DFT results

* TiWCoAl3 in Amm2: PBE net moment 0.07 μB per atom
* ordered Mg0.5Cd0.5SnO3 in R3, no. 146, (0001) in-plane biaxial strain of +2%: PBE hole mass (harmonic mean over directions) 2.414 m_e, mean in-plane stress, positive in tension 5.986 GPa
* perovskite lanthanum scandate, (001) in-plane biaxial strain of -1%: PBE computed band gap 3.94 eV [measured: unstrained LaScO3 (Pnma): band gap 6.0 eV (onset of optical conductivity)]
* TaWMo in P3m1, no. 156: r²SCAN density of states within about 0.2 eV of the Fermi level 0.693 states/eV per atom, mean Fermi velocity 5.672 10⁵ m/s